Calculated properties

Task: estimate the LAK result for LaLuF₆ in P2/m, monoclinic (remark: doubtful).
Answer: hole mass (harmonic mean over directions) 5.657 m_e

Task: estimate the rVV10 result for a 2D sheet of GeSb₂S₂Te₂ (+0.8% equibiaxial in-plane strain).
Answer: calculated band gap 0.72 eV

Q: What does GLLB-SC give for CdZn₂Se₃ in P3m1, trigonal (uniaxial strain ∥ [112̄0]: +1.5%)?
A: The hole mass (harmonic mean over directions) is 0.351 m_e.

Q: What does PBEsol give for ScHfCu₂ in P4/mmm, tetragonal (uniaxial strain ∥ [100]: -0.5%) (remark: without LO-TO splitting)?
A: The highest zone-center phonon frequency is 220 cm⁻¹.

Task: estimate the PBE result for C40 VSi2 in P6222 (+3% biaxial strain in the (0001) plane).
Answer: density of states within about 0.2 eV of the Fermi level 0.551 states/eV per atom

Q: What does r2SCAN give for AgCrSeTe in R3m (+1.5% biaxial strain in the (0001) plane)?
A: The density of states within about 0.2 eV of the Fermi level is 0.445 states/eV per atom, the mean Fermi velocity is 3.841 10⁵ m/s, the spin polarisation near the Fermi level is 95.88 % and the largest spin moment on one atom is 3.436 μB.

Q: What does Stillinger-Weber (force field) give for Cd6S5Te in P3m1?
A: The elastic constant C44 is 33.17 GPa, the Poisson's ratio (Hill average) is 0.247, the longitudinal speed of sound in a polycrystal is 4.582 km/s, the transverse speed of sound in a polycrystal is 2.655 km/s and the elastic Debye temperature is 295.4 K.

As measured, ZrTiO4 (orthorhombic, Pbcn) has a density of 5.15 g/cm³ (theoretical density from unit cell).
Task: estimate the PBE+D3(BJ) result for ZrTiO4 in P-3m1.
Answer: density 4.354 g/cm³, mean distance to the nearest neighbour 2.053 Å, lattice constant a 3.140 Å, lattice constant c 9.070 Å and mean distance from the O site to its 3 nearest neighbours 2.053 Å

Measurements on Mg0.5Zn0.5O (alloy, P63mc) find a band gap of 4.5 eV (film).
Task: estimate the optB86b-vdW+U result for ordered Mg₀.₅Zn₀.₅O in P3̄m1, trigonal (uniaxial strain ∥ [112̄0]: +2.4%).
Answer: calculated smallest direct gap 3.097 eV

Task: estimate the LDA result for Sc2AlN3 in I4/mmm (+2.4% biaxial strain in the (110) plane).
Answer: volume 10.5 Å³ per atom

Task: estimate the MACE-MPA-0 (machine-learned potential) result for ordered Ta₁.₅Nb₀.₅C in Pm, monoclinic.
Answer: energy relative to the P2/m order -1.959 meV/atom

Task: estimate the PET-MAD-S 1.6 (machine-learned potential) result for Mg₃ZnCd₂S₃Se₃ in Cm, monoclinic (uniaxial strain ∥ [010]: -1.5%).
Answer: volume 24.5 Å³ per atom

Q: What does PBE give for Ta₂PSbS₂ in Cm, monoclinic (strained +1.5% in shear between [010] and [100])?
A: The density of states within about 0.2 eV of the Fermi level is 0.336 states/eV per atom, the energy relative to the unstrained cell is 0.679 meV/atom and the shear stress is 0.768 GPa.

Q: What does PBEsol give for Sr₂TiNbO₆ in P4/mmm, tetragonal (uniaxial strain ∥ [100]: +3%)?
A: The lattice constant c is 7.877 Å, the density is 5.412 g/cm³, the mean distance to the nearest neighbour is 2.125 Å, the shortest distance from Ti to its first shell of neighbours is 1.960 Å, the longest distance from Ti to its first shell of neighbours is 2.039 Å and the mean transverse strain is -0.582 %.

Q: What does PET-OMat-S+D3(BJ) (machine-learned potential) give for BiSb3Se6 in R3m (-3% biaxial strain in the (0001) plane)?
A: The volume is 26.3 Å³ per atom.

Q: What does PBE+rVV10L give for ZrPtS₄ in P2/m, monoclinic (-3% biaxial (100) strain at constant perpendicular cell length) (remark: doubtful)?
A: The mean electron effective mass is 0.61 electron masses.

Q: What does PBE+U give for SrHoNi₂O₅ in P4/mmm, tetragonal?
A: The formation energy is -2.34 eV per atom.

As measured, unstrained SiC (R3m) has a volume of 10.33 Å³/atom (diffraction).
Task: estimate the revPBE result for 4H-SiC in P63mc (+0.5% biaxial strain in the (0001) plane).
Answer: volume 10.8 Å³ per atom

Q: What does MACE-MPA-0 (machine-learned potential) give for HfSn₃Te₈ in R3̄m, rhombohedral?
A: The lowest optical phonon at the zone centre (negative if imaginary) is 25.36 cm⁻¹.

Task: estimate the PET-OMAD-S (machine-learned potential) result for GaAl2P2As in Imm2.
Answer: formation energy -0.47 eV per atom

Task: estimate the PBEsol result for In3P2As in Imm2.
Answer: shear modulus (Hill average) 30.33 GPa, Young's modulus (Hill average) 78.38 GPa, Poisson's ratio (Hill average) 0.292, Vickers hardness (empirical estimate) 4.579 GPa and longitudinal speed of sound in a polycrystal 4.515 km/s

Task: estimate the LDA result for Ge₄SSe₂Te in Pm, monoclinic.
Answer: hole mass (harmonic mean over directions) 0.518 m_e

Q: What does PBE give for TiN in Fm3̄m, cubic (constrained to the ZrN lattice)?
A: The density of states within about 0.2 eV of the Fermi level is 0.582 states/eV per atom and the mean Fermi velocity is 5.487 10⁵ m/s.

Q: What does PBE give for ZnCdTe2 in P3m1 (-1.5% uniaxial strain along [11-20])?
A: The lattice constant a is 4.514 Å, the lattice constant c is 29.93 Å, the density is 5.505 g/cm³, the mean distance to the nearest neighbour is 2.745 Å, the shortest distance from Zn to its first shell of neighbours is 2.678 Å and the longest distance from Zn to its first shell of neighbours is 2.741 Å.